Calculated properties

| Crystal | Space group | System | Functional | Result | experiment |
|---|---|---|---|---|---|
| ZrBr3 | P63/mcm | - | PBE+D3(BJ) | unit cell dimension a 6.707 angstrom; lattice parameter c 6.169 angstrom | a = 6.728, c = 6.299 Å |
| Cu2Ti3TeP6O24 | R3 | - | r²SCAN | unit cell dimension a 8.662 angstrom; lattice parameter c 21.14 angstrom; crystallographic density D<sub>x</sub> 3.510 g/cm³; average nearest-neighbor distance 1.620 angstrom; mean nearest-neighbour (NN) distance of copper for a coordination number of 6 2.305 angstrom | - |
| Ga2AlInAs2BiSb | Pm | - | PBEsol | unit cell dimension a 7.406 angstrom; lattice constant b 4.275 angstrom; lattice parameter c 7.416 angstrom | - |
| hexagonal MoTiN<sub>2</sub> | P6<sub>3</sub>/mmc | - | PBEsol | unit cell dimension a 2.833 angstrom; lattice parameter c 11.09 angstrom | - |
| monoclinic GaAl<sub>3</sub>N<sub>4</sub> | Pm | - | PBEsol | unit cell dimension a 5.043 angstrom; lattice constant b 3.130 angstrom; lattice parameter c 5.417 angstrom; crystallographic density D<sub>x</sub> 4.014 g/cm³; average nearest-neighbor distance 1.897 angstrom; mean nearest-neighbour (NN) distance of aluminum for a coordination number of 4 1.897 angstrom | - |
| trigonal MgGeNP | P3m1 | - | PBEsol | unit cell dimension a 3.557 angstrom; lattice parameter c 6.105 angstrom; crystallographic density D<sub>x</sub> 3.523 g/cm³; average nearest-neighbor distance 2.018 angstrom; mean nearest-neighbour distance of Ge 1.812 angstrom | - |
| rhombohedral TiSrO<sub>3</sub> | R3m | - | PBEsol | unit cell dimension a 5.507 angstrom; lattice parameter c 6.752 angstrom | - |
| tetragonal Cu<sub>2</sub>SrSb<sub>2</sub> | P4/nmm | - | PBEsol | unit cell dimension a 4.524 angstrom; lattice parameter c 10.66 angstrom; crystallographic density D<sub>x</sub> 6.974 g/cm³; average nearest-neighbor distance 2.756 angstrom; minimum atomic pair distance r<sub>min</sub> 2.542 angstrom | a = 4.516, c = 10.901 Å (CaBe2Ge2-type tetragonal, 300 K, powder XRD) |
| rhombohedral Zn<sub>2</sub>Cd<sub>2</sub>MgTe<sub>5</sub> | R3m | - | r²SCAN | unit cell dimension a 4.491 angstrom; lattice parameter c 55.40 angstrom; crystallographic density D<sub>x</sub> 5.241 g/cm³; average nearest-neighbor distance 2.721 angstrom; minimum atomic pair distance r<sub>min</sub> 2.644 angstrom | - |
| trigonal SnGeSi<sub>4</sub> | P3m1 | P<sub>Si</sub> (next to 4 Si), 1 of 16 replaced | r²SCAN | unit cell dimension a 4.014 angstrom; lattice parameter c 9.751 angstrom; doped-site bond distance d<sub>avg</sub>, averaged over the 4 nearest neighbours 2.395 angstrom; change in cell volume per atom -0.535 % | - |
| monoclinic TiSiO<sub>4</sub> | P2/c | N<sub>O</sub> (next to 2 Si and 1 Ti), doped with 12.5% nitrogen | PBEsol | unit cell dimension a 5.197 angstrom; lattice constant b 5.202 angstrom; lattice parameter c 5.171 angstrom; doped-site bond distance d<sub>avg</sub>, averaged over the 3 nearest neighbours 1.892 angstrom; change in cell volume per atom 1.482 % | - |
| WMoSi4 | Cmmm | - | PBEsol | unit cell dimension a 4.522 angstrom; lattice constant b 7.822 angstrom; lattice parameter c 4.524 angstrom | - |
| half-Heusler NiScSb | F-43m | Ir<sub>Ni</sub>, 1 of 8 replaced | PBE | unit cell dimension a 6.156 angstrom; doped-site bond distance d<sub>avg</sub>, averaged over the 8 nearest neighbours 2.702 angstrom; change in cell volume per atom 1.827 % | - |
| orthorhombic GaIn<sub>4</sub>As<sub>5</sub> | Imm2 | - | r²SCAN | unit cell dimension a 4.256 angstrom; lattice constant b 21.30 angstrom; lattice parameter c 6.019 angstrom | - |
| trigonal TiHf<sub>2</sub>Se<sub>4</sub>Te<sub>2</sub> | P3m1 | Br<sub>Te</sub> (next to 3 Hf), doped with 12.5% bromine | r2SCAN+D3(BJ) | unit cell dimension a 3.738 angstrom; lattice parameter c 19.09 angstrom; doped-site bond distance d<sub>avg</sub>, averaged over the 3 nearest neighbours 2.763 angstrom; change in cell volume per atom -0.852 % | - |
| tetragonal Pt<sub>3</sub>W | I4/mmm | Re<sub>W</sub>, doped with 20% rhenium | PBE | unit cell dimension a 3.916 angstrom; lattice parameter c 8.064 angstrom; doped-site bond distance d<sub>avg</sub>, averaged over the 12 nearest neighbours 2.799 angstrom; change in cell volume per atom -0.311 % | - |
| rhombohedral MgO<sub>2</sub> | R-3m | Sc<sub>Mg</sub>, 1 of 8 replaced | PBEsol | unit cell dimension a 3.184 angstrom; lattice parameter c 10.59 angstrom; doped-site bond distance d<sub>avg</sub>, averaged over the 6 nearest neighbours 2.102 angstrom; change in cell volume per atom 2.830 % | - |
| rhombohedral MnB<sub>2</sub>VO<sub>6</sub> | R-3 | In<sub>V</sub>, 1 of 4 replaced | PBE | unit cell dimension a 4.695 angstrom; lattice parameter c 14.95 angstrom; doped-site bond distance d<sub>avg</sub>, averaged over the 6 nearest neighbours 2.172 angstrom; change in cell volume per atom 2.130 % | - |
| CsCl-type CoFe | - | Mn<sub>Fe</sub>, 1 of 16 replaced | PBEsol | unit cell dimension a 2.801 angstrom; doped-site bond distance d<sub>avg</sub>, averaged over the 8 nearest neighbours 2.441 angstrom; change in cell volume per atom 0.230 % | - |
| monoclinic Al<sub>3</sub>Ga<sub>2</sub>P<sub>2</sub>As<sub>3</sub> | Cm | - | PBE | unit cell dimension a 20.74 angstrom; lattice constant b 3.994 angstrom; lattice parameter c 5.637 angstrom; cell angle beta (conventional cell) 105.8 deg | - |
| rhombohedral Y<sub>2</sub>O<sub>3</sub> | R-3c | - | PBEsol | unit cell dimension a 5.753 angstrom; lattice parameter c 14.94 angstrom | - |
| Cu2ZnSnS4 | I-4 | - | PBEsol | unit cell dimension a 5.376 angstrom; lattice parameter c 10.76 angstrom | a = 5.432, c = 10.831 Å (295 K, neutron powder Rietveld refinement) |
| In2Ga2P3As | R3m | - | PBEsol | unit cell dimension a 4.032 angstrom; lattice parameter c 39.78 angstrom | - |
| SnSi5C6 | P3m1 | N substituting for C (site 6 of 6), 16.7% N | PBE | unit cell dimension a 3.131 angstrom; lattice parameter c 16.02 angstrom; doped-site bond distance d<sub>avg</sub>, averaged over the 4 nearest neighbours 2.080 angstrom; change in cell volume per atom -0.727 % | - |
| seifertite (SiO<sub>2</sub>) | - | - | PBE | unit cell dimension a 4.114 angstrom; lattice constant b 5.082 angstrom; lattice parameter c 4.528 angstrom | a = 4.099, b = 5.018, c = 4.547 Å (powder, on the paper's own axes) |
| monoclinic Al<sub>6</sub>NbTa | C2/m | - | PBEsol | unit cell dimension a 9.353 angstrom; lattice constant b 3.826 angstrom; lattice parameter c 7.652 angstrom; crystallographic density D<sub>x</sub> 5.791 g/cm³; average nearest-neighbor distance 2.703 angstrom; cell angle beta (conventional cell) 114.1 deg | - |
| tetragonal Bi<sub>2</sub>O<sub>2</sub>Se | I4/mmm | - | PBE | unit cell dimension a 3.924 angstrom; lattice parameter c 12.39 angstrom; crystallographic density D<sub>x</sub> 9.204 g/cm³; average nearest-neighbor distance 2.536 angstrom; minimum atomic pair distance r<sub>min</sub> 2.341 angstrom | a = 3.88, c = 12.16 Å (tetragonal layered) |
| monoclinic ZnCdMgO<sub>3</sub> | Cm | Ni<sub>Zn</sub>, 1 of 6 replaced | PBEsol | unit cell dimension a 11.06 angstrom; lattice constant b 3.344 angstrom; lattice parameter c 4.664 angstrom; doped-site bond distance d<sub>avg</sub>, averaged over the 4 nearest neighbours 1.944 angstrom; change in cell volume per atom -0.227 % | - |
| hexagonal GaS | P6<sub>3</sub>mc | - | PBE+D3(BJ) | unit cell dimension a 3.591 angstrom; lattice parameter c 30.82 angstrom | - |
| trigonal W<sub>4</sub>Se<sub>5</sub>Te<sub>3</sub> | P3m1 | Sb<sub>Se</sub> (site 3 of 5), 1 of 15 replaced | PBE+D3(BJ) | unit cell dimension a 3.366 angstrom; lattice parameter c 26.21 angstrom; doped-site bond distance d<sub>avg</sub>, averaged over the 3 nearest neighbours 2.738 angstrom; change in cell volume per atom 0.417 % | - |
| bcc In | - | - | PBEsol | unit cell dimension a 3.721 angstrom; crystallographic density D<sub>x</sub> 7.401 g/cm³; average nearest-neighbor distance 3.223 angstrom; minimum atomic pair distance r<sub>min</sub> 3.223 angstrom | In (face-centred tetragonal, I4/mmm): density 7.31 g/cm³ (293 K) |
| trigonal NbSi<sub>3</sub>C<sub>4</sub> | P3m1 | Ta<sub>Nb</sub>, 1 of 4 replaced | PBEsol | unit cell dimension a 3.142 angstrom; lattice parameter c 10.56 angstrom; doped-site bond distance d<sub>avg</sub>, averaged over the 4 nearest neighbours 2.077 angstrom; change in cell volume per atom -0.024 % | - |